First-principles data

rhombohedral Li2ZrTeO6 (R3), -0.8% (0001) biaxial strain; r2SCAN+D3(BJ)-ATM+SOC; V/N: 10.5 Å³ per atom [measured: unstrained Li2ZrTeO6 (R3): volume = 10.69 Å³/atom (diffraction)]
hexagonal ordered Zr0.5Hf0.5N (P-6m2); DFT (PBE); compression modulus: 255 GPa
tetragonal ordered Sn0.5Si0.5Sb (P4/mmm); rev-vdW-DF2 (remark: doubtful); mean Fermi speed: 9.789 10⁵ m/s
hexagonal ordered Ge0.5Sn0.5O2 (P-6m2); LAK (remark: doubtful); hole eff. mass (directional harmonic avg.): 4.999 mₑ
trigonal W3VS5Se3 (P3m1); PBE+D3(BJ); calculated energy gap: 0.00 eV
CdHgSe2 (P3m1), on the lattice of CdHgS2; Stillinger-Weber (force field); Voigt–Reuss–Hill shear modulus: 26.37 GPa; polycrystalline Young's modulus (Hill): 70.51 GPa; second-order elastic constant C11: 109.2 GPa; second-order elastic constant C12: 55.14 GPa; second-order elastic constant C13: 51.55 GPa; second-order elastic constant C33: 113.3 GPa
rhombohedral Hf2Si3C5 (R3m), +1% (0001) biaxial strain; DFT (PBE); electron band mass: 0.73 mₑ
cubic ordered CdTe0.25Se0.75 (P-43m), cell parameters taken from Hg4TeSe3; HSE06 hybrid DFT; calculated energy gap: 1.40 eV
cubic NdVO3 (Pm-3m), at a pressure of 6 GPa; MACE-MPA-0 (machine-learned potential); V/N: 11.9 Å³ per atom [measured: NdVO3 (Pm-3m) at ambient pressure: volume = 11.77 Å³/atom (diffraction)]
orthorhombic ZnSnN2 (Pna21); r2SCAN+rVV10; calculated energy gap: 0.50 eV
elpasolite Cs2LiYCl6; r2SCAN meta-GGA; lattice parameter a: 10.49 angstrom; mass per unit volume: 3.302 g/cm3; average distance from each atom to its closest neighbor: 2.834 angstrom; shortest Y–neighbor distance in the first coordination shell: 2.634 angstrom; distance from Y to its farthest first-shell neighbor: 2.634 angstrom [measured: a = 10.486 Å (diffraction), density = 3.31 g/cm³]
trigonal Ga2NP (P3m1), -3% (0001) biaxial strain; revPBE; DOS at E_F: 0.114 states/eV per atom
rutile (TiO2); DFT (PBE); V/N: 10.7 Å³ per atom [measured: volume = 10.40 Å³/atom (diffraction)]
trigonal CsBiMo2O8 (P-3m1); PET-OMat-S (machine-learned potential); compression modulus: 21 GPa
orthorhombic Ru2Rh (Cmcm), uniaxially strained by -2.4% along [100], zero transverse strain; DFT (PBEsol); calculated energy gap: 0.00 eV
monoclinic In3PAsSb (Cm); DFT (PBEsol); V/N: 29.2 Å³ per atom